Calculated properties

r2SCAN+rVV10 predicts that V2Se3 [C2/m] has a maximum sphere-projected spin moment of 1.28 μB.
r²SCAN gives CaCo2Si2N [I4/mmm] an ω_p of 3.25 eV, a root-mean-square Fermi velocity of 3.21 ×10⁵ m/s, a product of electrical resistivity ρ and carrier mean free path λ of 17.1 ×10⁻¹⁶ Ω m², a ħω_p,min of 2.82 eV, a largest principal value of ω_p of 3.44 eV and a resistivity scaling figure of merit ρλ for the best axis of 14.5 ×10⁻¹⁶ Ω m².
r2SCAN shifted to the HSE06 gap gives orthorhombic In2Mo3O12 a refractive index n_a at 589 nm of 1.85, a refractive index n_b at 589 nm of 1.86 and a refractive index for 589 nm light polarised parallel to the c-axis of 1.86.
r2SCAN+rVV10 gives SnSbSe2Br [P2_1/m] an average partial charge on tin by Bader partitioning of 0.96 e, an average partial charge on antimony by Bader partitioning of 1.10 e, an average partial charge on selenium by Bader partitioning of -0.77 e and an average partial charge on bromine by Bader partitioning of -0.53 e.
r²SCAN predicts that HoAlGe [Cmcm] has a wavelength of the reflectance dip of 520 nm and a reflectivity at the dip of 51 %.
r²SCAN gives YRh2PdB [P4/mmm] a rigidity modulus of 78.7 GPa, a Young's modulus E of 207 GPa, a Poisson's ratio ν of 0.31, a volumetric mass density of 9.23 g/cm3, an inverse volume compressibility of 184 GPa and a universal anisotropy of 0.50.
r²SCAN predicts that CuScS2 [P2/m] has a calculated band gap of 0.90 eV. In experiments on CuScS2 (P3m1), the band gap is 1.8 eV (optical absorption).
r2SCAN+rVV10 predicts that C14H24CuN2O10S4 [P-1] has a C44 of 9.1 GPa, a C55 of 10.6 GPa, a C66 of 4.8 GPa, a C14 of 0.3 GPa, a C15 of 1.1 GPa and a C16 of 1.2 GPa.